formula, space group, system, theory, remark, result, experimental value
bcc tantalum, -, -, PBEsol+SOC, -, density of states within about 0.2 eV of the Fermi level 1.360 states/eV per atom; mean Fermi velocity 5.951 10⁵ m/s, -
Hg3S2Se, "P3m1, no. 156", -, DFT-PBEsol, -, energy of formation -0.18 eV per atom, -
Cu2InGaO4, P-3m1, -, HSEsol, -, calculated smallest direct gap 2.677 eV, -
Al2AsSb, P-4m2, -, PET-MAD-S 1.6 (machine-learned potential), -, energy of formation 0.06 eV per atom, -
BaNCTeCl, "P21/m, no. 11", -, DFT-PBE, -, static permittivity 8.4, -
niobium phosphide, "I41md, no. 109", (001) plane strained biaxially by -0.8%, PET-OMAD-S (machine-learned potential), -, volume 15.5 Å³ per atom, -
dinickel silicide, "I4/mmm, no. 139", -, SevenNet-0 (machine-learned potential), doubtful, lowest optical phonon at the zone centre (negative if imaginary) 210.7 cm⁻¹, -
InGaAlSb3, "P3m1, no. 156", -, HSEsol, -, calculated band gap 0.51 eV, -
PtIr3Sn4, "R3, no. 146", -, DFT-PBE, -, calculated band gap 0.00 eV, -
alpha-pentatantalum trisilicide, -, Fmmm input geometry, DFT-PBEsol, -, volume 15.6 Å³ per atom, volume = 15.44 Å³/atom (diffraction)
CSi13, R3, -, PET-OMAD-S (machine-learned potential), -, elastic constant C44 53.51 GPa; Poisson's ratio (Hill average) 0.247; Vickers hardness (empirical estimate) 9.038 GPa; longitudinal speed of sound in a polycrystal 8.514 km/s; transverse speed of sound in a polycrystal 4.935 km/s; elastic Debye temperature 619.9 K, -
rock-salt InN, Fm-3m, -, WC, -, density of states within about 0.2 eV of the Fermi level 0.029 states/eV per atom; shear modulus (Hill average) 103.0 GPa; Young's modulus (Hill average) 256.4 GPa; elastic constant C11 279.8 GPa; elastic constant C12 111.3 GPa; elastic constant C44 117.8 GPa, -
Sc2InN3, "I4/mmm, no. 139", +0.75% strain applied along the [110] axis, DFT-r2SCAN, -, "energy relative to the unstrained cell 0.537 meV/atom; uniaxial stress, positive in tension 2.120 GPa", -
BaFeHfO4, I4mm, -, DFT-PBEsol, -, net moment 0.35 μB per atom, -
SrNi2As2, I4/mmm, +1.2% biaxial strain in the (001) plane, MACE-MPA-0 (machine-learned potential), -, volume 18.1 Å³ per atom, -
LiAuTe, "Fddd, no. 70", -, DFT (LDA), doubtful: it includes the strain energy of another functional's geometry, energy of formation -0.27 eV per atom, -
LiNiOS, "R3m, no. 160", 8 GPa, RPBE, -, density of states within about 0.2 eV of the Fermi level 0.593 states/eV per atom; mean Fermi velocity 2.684 10⁵ m/s, -
TaNb2C3, "C2/m, no. 12", "ordering with C2/m symmetry, 44% of pairs unlike", DFT-PBE, doubtful: it includes the strain energy of another functional's geometry, energy of formation -0.54 eV per atom, -
MgZnO2, "P3m1, no. 156", -1% strain applied along the [1-100] axis, GW (G₀W₀@LDA), -, calculated smallest direct gap 3.633 eV, "MgZnO2 (alloy, P63mc): band gap = 4.5 eV (film)"
YbO, Fm-3m, -, DFT (LDA), -, volume 12.7 Å³ per atom, volume = 14.35 Å³/atom (diffraction)
Al2NP, "P3m1, no. 156", (10-10) plane strained biaxially by -2.25%, DFT-PBE, -, lowest optical phonon at the zone centre (negative if imaginary) 141.2 cm⁻¹, -
Y3CeO4, "Amm2, no. 38", 15 GPa, DFT-PBE, doubtful, density of states at the Fermi level 0.819 states/eV per atom; largest spin moment on one atom 0.362 μB, -
AuIn4, Ccce, -, PET-OMAD-S (machine-learned potential), -, shear modulus (Hill average) 7.07 GPa; Young's modulus (Hill average) 20.32 GPa; Poisson's ratio (Hill average) 0.438; longitudinal speed of sound in a polycrystal 2.663 km/s; transverse speed of sound in a polycrystal 0.884 km/s; elastic Debye temperature 103.7 K, -
ScInO3, "R3c, no. 161", 9 GPa, DFT-HSE06, -, calculated band gap 4.72 eV, -